Calculated properties

| Crystal | Space group | Functional | Remark | Calculated band gap [eV] | observed |
|---|---|---|---|---|---|
| Na3LiBe2F8 | P21/c, no. 14 | HSE06 | - | 9.58 | - |
| RbGaSn | P63/mmc, no. 194 | r²SCAN | - | 0.08 | - |
| Pb3Zr2TiO9 | Cm, no. 8 | HSE06 | - | 3.78 | - |
| SrPmAgTe3 | P21/m, no. 11 | HSE06 | 4f levels left out | 1.15 | - |
| BaAu2SnGe | P4/nmm, no. 129 | HSE06 | - | 0.00 | - |
| YCuSi | P-6m2, no. 187 | HSE06 | - | 0.00 | - |
| C10H12CoN2O8S2 | C2/c, no. 15 | HSE06 | - | 4.14 | - |
| BeCdSi2P4 | I-4, no. 82 | GW (G0W0 from r²SCAN) | - | 2.25 | - |
| Na2Fe3F8 | C2/m, no. 12 | HSE06 | - | 3.19 | - |
| Gd5Y11O24 | P1 | HSE06 | - | 5.43 | - |
| AlTiVO6 | P42nm, no. 102 | HSE06 | - | 2.40 | - |
| ScPS | P4/nmm, no. 129 | HSE06 | - | 0.00 | - |
| Pd8GeTe2 | C2/m, no. 12 | HSE06 | - | 0.00 | - |
| Cu3BSe4 | I-42m | r²SCAN | - | 0.00 | - |
| Ba5SnI4 | I4/m | r²SCAN+rVV10 | - | 0.00 | - |
| C20H16ClNO | P-1, no. 2 | r²SCAN+rVV10 | - | 1.85 | - |
| MgV3O7 | Pnma | HSE06 | - | 3.83 | - |
| PrP3O9·3H2O | P-6, no. 174 | HSE06 | 4f levels left out | 7.36 | - |
| CuZn(OH)3Cl | P21/m, no. 11 | HSE06 | - | 4.04 | - |
| Pr3Au3Sb4 | I-43d, no. 220 | HSE06 | 4f levels left out | 0.86 | - |
| GeOSe | I212121, no. 24 | r²SCAN | - | 1.86 | - |
| LiMnGe2O6 | C2/c, no. 15 | HSE06 | - | 3.32 | - |
| YAuGe | Imm2, no. 44 | HSE06 | - | 0.00 | YAuGe (P63mc): band gap 0 eV (a metal, no gap) |
| C32H28Br2CuN4 | P-1, no. 2 | HSE06 | - | 2.77 | - |
| CrNiRuRh | Pmmm, no. 47 | r²SCAN | - | 0.00 | - |
| Rh2O3 | R-3c, no. 167 | GW (G0W0 from r²SCAN) | - | 1.62 | optical gap 1.22 eV (Rh2O3-I, corundum, indirect, weak transition near 830 nm, reflectance) |
| K2CaPuO6 | Fm-3m | HSE06 | - | 2.45 | - |
| Mg5Bi2 | C2/c, no. 15 | r²SCAN+rVV10 | - | 0.00 | - |
| Sc2CBr2 | R-3m, no. 166 | HSE06 | - | 1.51 | - |
| Gd5O4(SeO3)2Br3 | C2/m | r²SCAN | - | 3.93 | - |
| CaSc2Pt2 | I4/mmm, no. 139 | r²SCAN | - | 0.00 | - |
| La2MgMoO6 | P21/c, no. 14 | HSE06 | - | 1.86 | - |